| Formula | Space group | System | Method | Remark | Atomic volume [Å3/atom] | observed |
|---|---|---|---|---|---|---|
| RbAgPo | P4/nmm | - | PET-MAD-S 1.6 (machine-learned potential) | - | 35 | - |
| Ca4Pt | P2/m | - | r2SCAN meta-GGA | - | 37 | - |
| NaCl-type BaO | - | - | DFT-LDA | - | 20 | - |
| tetragonal TaHfLuO6 | P42nm | - | r2SCAN meta-GGA | - | 13 | - |
| orthorhombic Cu4BaAs2 | Cmmm | +1.2% biaxial strain in the (100) plane | HSE12s+SOC | - | 19 | unstrained Cu4BaAs2 (R-3m): volume 18.09 Å³/atom (diffraction) |
| cubic GaMg3N | Pm-3m | - | HSE06 hybrid DFT | - | 16 | - |
| rhombohedral GeSb2Se4 | R-3m | - | rVV10 | - | 27 | - |
| monoclinic HfCaNa2Te4 | P2/m | -0.8% biaxial strain in the (001) plane | HISS+SOC | - | 30 | - |
| CsBe4P3 | P4/mmm | - | r2SCAN meta-GGA | - | 17 | - |
| hexagonal Ni2Y2Te | P-6m2 | - | PET-OMat-S (machine-learned potential) | - | 22 | - |
| RuAl7 | Cmmm | - | SG4 | - | 15 | - |
| rhombohedral TlLi2AsI6 | R-3 | +2% uniaxial strain along [0001] | HSE06 hybrid DFT | - | 39 | - |
| half-Heusler RuZrTe | - | - | N12 | - | 20 | - |
| LiTiRuP | F-43m | - | r2SCAN meta-GGA | - | 13 | - |
| triclinic TlTeS | P1 | - | HSE06 hybrid DFT | - | 33 | - |
| Mn3Pt2 | P4/mmm | - | PET-OMat-S (machine-learned potential) | not the ground state | 15 | - |
| monoclinic Bi3Y3La3Te2Se | Cm | at 1 GPa | r2SCAN meta-GGA | - | 31 | - |
| hexagonal TaCr5 | P6/mmm | - | r2SCAN meta-GGA | - | 13 | - |
| hexagonal Al2AuAgO4 | P-6m2 | at 2.5 GPa | PET-MAD-S 1.6 (machine-learned potential) | - | 11 | - |
| orthorhombic CN | Pnnm | - | PET-OMat-S (machine-learned potential) | - | 6 | - |
| AsSBr | P63mc | - | r2SCAN+D3(BJ) | - | 24 | - |
| monoclinic Ga2In2N3As | Cm | - | r2SCAN meta-GGA | - | 16 | - |
| double antiperovskite Li6OSI2 | - | - | MACE-MPA-0 (machine-learned potential) | - | 18 | - |
| tetragonal Sn3CdS4 | P4/mmm | - | HSE06 hybrid DFT | - | 24 | - |
| CsRb3Sr2Ca2As4 | Fmm2 | - | optB88-vdW | - | 38 | - |
| orthorhombic SiSSe | Ima2 | +2% biaxial strain in the (010) plane | SCAN+rVV10 | doubtful: it relaxed to a cell whose proportions differ from the given one's by over 8% | 27 | - |
| hexagonal GaNi2Ca | P63/mmc | - | r2SCAN+rVV10 | - | 18 | - |
| SrPt2B2C | I4/mmm | - | GGA-PBEsol | - | 13 | - |
| trigonal Ir3P3I5Cl | P31m | - | DFT-LDA | - | 24 | - |
| AlN | Fm-3m | at 15 GPa | GGA-PBEsol | - | 8 | AlN (P63mc) at ambient pressure: volume 10.43 Å³/atom (diffraction) |
| Zn2CdC3N6 | C2/m | - | PET-OMat-S (machine-learned potential) | - | 12 | - |
| rhombohedral Cu3K3P2 | R-3m | - | HSE06 hybrid DFT | - | 24 | volume 23.53 Å³/atom (diffraction) |